Within r2SCAN+rVV10, cubic Na6VI8 (space group #225) is found to have a density of 3.95 g/cm³, an energy above competing phases of 18 meV/atom and a cohesive energy of 2.89 eV/atom.
Within r2SCAN+rVV10, tetragonal Rb2AgFeCl6 (space group #87) is found to have a net moment of 0.00 μB per atom.
Within r2SCAN+rVV10, CuCoSe2Br4 (space group Cc) is found to have a density of 5.03 g/cm³, an energy above competing phases of 63 meV/atom and a cohesive energy of 2.89 eV/atom.
tetragonal Pb3Tc4O12 (space group #123) was studied in GGA-PBEsol, where its energy of formation equals -1.37 eV per atom.
When LuFe2 (Fd-3m) is measured, the ordered moment is 1.67 μB (for Fe, polarized neutron scattering) and the net moment is 0.967 μB/atom. cubic Laves phase LuFe2 was studied in r²SCAN, where its largest atomic moment equals 2.51 μB, its magnetisation equals 0.92 T, its size of the spin polarisation at Fermi level equals 74 % and its lead of parallel spins over the best other order equals 82 meV per magnetic atom.
Within an optimally tuned hybrid with spin-orbit coupling, tetragonal BaTiN2 (space group #122) is found to have a theoretical band gap of 2.65 eV.
Within diffusion Monte Carlo on cohesion (with LDA's fixed nodes), CaTe2O5 (space group P21/c) is found to have a cohesive energy by diffusion Monte Carlo of 4.05 eV per atom.
monoclinic RbLu(CO3)2 (space group #11) was studied in PBE0, where its net moment equals 0.00 μB per atom.
Measurements on SrSi2O2N2 (P1) find a density of 3.77 g/cm³ (Eu2+-activated phosphor). Within r2SCAN+rVV10, orthorhombic SrSi2O2N2 (space group #36) is found to have a density of 3.96 g/cm³, an energy above competing phases of 26 meV/atom and a cohesive energy of 6.16 eV/atom.
monoclinic Na2AgAuS2 (space group #15) was studied in r²SCAN, where its net moment equals 0.00 μB per atom.
cubic Os2ZrSn (space group #225) was studied in HSE, where its theoretical least direct gap equals 1.20 eV.
Within r2SCANh, tetragonal Sr2LuTaO6 (space group #87) is found to have a volume of 13.7 Å³ per atom.
monoclinic FeCoAs4 (space group #12) (nonmagnetic calculation) was studied in r²SCAN, where its density equals 7.57 g/cm³ and its cohesive energy equals 3.67 eV/atom.
tetragonal UBiPo (space group #139) was studied in r2SCAN+rVV10, where its largest atomic moment equals 2.75 μB, its magnetisation equals 0.00 T, its size of the spin polarisation at Fermi level equals 0.0 % and its lead of parallel spins over the best other order equals -9 meV per magnetic atom.
Within GGA-PBE, rhombohedral TlBiTe2 (space group #166) is found to have a volume of 36.3 Å³ per atom.
Within r²SCAN, monoclinic BiO2 (space group #15) is found to have a density of 9.31 g/cm³, an energy above competing phases of 31 meV/atom and a cohesive energy of 3.72 eV/atom.